When iron at the tin position (next to 4 S and 2 Se) in Sn2S3Se (space group Imm2) (1 out of 8) is calculated with HSEsol, the theoretical largest energy gap near the Fermi level is 0.923 eV, the theoretical energy gap between occupied and unoccupied states is 0.923 eV, the M_tot per cell is 2 Bohr magnetons and the maximum local spin moment is 2.436 Bohr magnetons.
When a neutral antimony antisite on the ruthenium site in TaRuSb (space group F-43m) (24 atoms per supercell) is calculated with RPBE, the theoretical largest energy gap near the Fermi level is 0.313 eV and the theoretical energy gap between occupied and unoccupied states is 0.000 eV.
We ran vdW-DF on a neutral mercury antisite on the zinc site (site 1 of 4) in HgZn4Te5 (space group Cm) (30 atoms per supercell) (remark: doubtful) and found that its theoretical largest energy gap near the Fermi level is 0.445 eV.
When Sn substituting for Cr in CuCrS2 (space group R3m) (1 in 7) is calculated with r2SCAN+rVV10, the theoretical largest energy gap near the Fermi level is 0.430 eV and the theoretical energy gap between occupied and unoccupied states is 0.000 eV. As measured, CuCrS2 (R3m) has a band gap of 0.83 eV (nanostructure, UV-vis-NIR absorption).
When a neutral arsenic antisite on the aluminum site (site 2 of 2) in Al2AsPO8 (space group P222) (24 atoms per supercell) is calculated with HSE06@PBE, the theoretical largest energy gap near the Fermi level is 3.838 eV and the theoretical energy gap between occupied and unoccupied states is 3.838 eV.
We ran DFT-PBE on neutral interstitial copper in CuAu-ordered Ga2PAs (32 atoms per supercell) and found that its theoretical largest energy gap near the Fermi level is 0.733 eV and its theoretical energy gap between occupied and unoccupied states is 0.000 eV. As measured, undoped GaP0.5As0.5 (alloy, F-43m) has a band gap of 2.05 eV.
We ran HSE06@PBE on a neutral Se-on-S antisite in Zn2SSe (space group P-4m2) (32-atom cell) and found that its theoretical largest energy gap near the Fermi level is 2.666 eV and its theoretical energy gap between occupied and unoccupied states is 2.666 eV.
When WMoO6 (space group P4/n) is calculated with DFT-HSE06, the theoretical largest energy gap near the Fermi level is 1.472 eV and the theoretical energy gap between occupied and unoccupied states is 1.472 eV.
When a neutral vacancy on the sulfur sublattice in MgHgS2 (space group P-4m2) (32 atoms per supercell) is calculated with HSEsol, the theoretical largest energy gap near the Fermi level is 2.403 eV and the theoretical energy gap between occupied and unoccupied states is 2.403 eV.
When nitrogen at the carbon position (site 1 of 5) in 15R-SiC (1 out of 20) is calculated with PBEsol+D3, the theoretical largest energy gap near the Fermi level is 1.302 eV and the theoretical energy gap between occupied and unoccupied states is 0.000 eV. As measured, undoped SiC (15R, R3m) has a band gap of 3.0 eV (indirect).
We ran HSE06@PBE on Cd2ZnS2Se (space group P3m1) and found that its theoretical largest energy gap near the Fermi level is 1.589 eV and its theoretical energy gap between occupied and unoccupied states is 1.589 eV.
We ran DFT-PBEsol on HfZr2TiO8 (space group Cm) and found that its theoretical largest energy gap near the Fermi level is 2.893 eV and its theoretical energy gap between occupied and unoccupied states is 2.893 eV.
When SmSI-type HfNCl (ε_biaxial = +1.6%, strain plane (0001) in the ordered-cell basis) is calculated with HSE06@PBE, the theoretical largest energy gap near the Fermi level is 3.370 eV and the theoretical energy gap between occupied and unoccupied states is 3.370 eV. Measurements on unstrained HfNCl (β, R-3m) find a band gap of 3.5 eV (indirect, approximate).
We ran vdW-DF-cx on MgZnSSe (space group P3m1) and found that its theoretical largest energy gap near the Fermi level is 2.029 eV and its theoretical energy gap between occupied and unoccupied states is 2.029 eV.
We ran HSE03 on cobalt at the iron position in BaFe2S4 (space group P6_3) (1 out of 8) and found that its theoretical largest energy gap near the Fermi level is 1.328 eV, its theoretical energy gap between occupied and unoccupied states is 1.328 eV, its M_tot per cell is 1 Bohr magnetons and its maximum local spin moment is 3.498 Bohr magnetons.
We ran DFT-PBEsol on Cl substituting for Se (next to 1 Mg and 3 Zn) in MgZn2SeTe2 (space group Cm) (25% Cl) (remark: doubtful: the cells may differ in a second way, such as a distortion that only some of them made, so their differences needn't come from the stated change) and found that its theoretical largest energy gap near the Fermi level is 0.958 eV.
We ran DFT-PBE on Cs2SbCl6 (space group I4_1/amd) and found that its theoretical largest energy gap near the Fermi level is 2.984 eV and its theoretical energy gap between occupied and unoccupied states is 0.000 eV.
We ran HSE06+D3(BJ) on a neutral phosphorus antisite on the arsenic site in Ga3P2As (space group P-4m2) (24 atoms per supercell) and found that its theoretical largest energy gap near the Fermi level is 2.130 eV and its theoretical energy gap between occupied and unoccupied states is 2.130 eV.
We ran DFT-PBE on a neutral vacancy on the calcium sublattice in Ca3PCl3 (space group Pm-3m) (28 atoms per supercell) (remark: doubtful: the moment doesn't fit the electron count, so bands are partly filled on this k-mesh) and found that its theoretical largest energy gap near the Fermi level is 1.809 eV and its theoretical energy gap between occupied and unoccupied states is 0.000 eV.
When neutral interstitial oxygen in Ge3Si3N8 (space group Pm) (28 atoms per supercell) is calculated with mBJ, the theoretical largest energy gap near the Fermi level is 4.171 eV and the theoretical energy gap between occupied and unoccupied states is 4.171 eV.
When Ga substituting for Re in Cs2ReCl6 (space group Fm-3m) (1 in 4) is calculated with DFT-PBEsol, the theoretical largest energy gap near the Fermi level is 0.779 eV and the theoretical energy gap between occupied and unoccupied states is 0.000 eV.
We ran DFT-PBEsol on silicon at the gallium position in a sheet of GaSe (1 out of 18) and found that its theoretical largest energy gap near the Fermi level is 1.806 eV and its theoretical energy gap between occupied and unoccupied states is 0.000 eV.
We ran DFT-r2SCAN on InGa4AlSb6 (space group R3) and found that its theoretical largest energy gap near the Fermi level is 0.231 eV and its theoretical energy gap between occupied and unoccupied states is 0.231 eV.
When SnGe4SeTe4 (space group Cm) is calculated with DFT-PBEsol (remark: doubtful: the k-points may have missed a band edge, or a crossing of bands), the theoretical largest energy gap near the Fermi level is 0.670 eV and the theoretical energy gap between occupied and unoccupied states is 0.670 eV.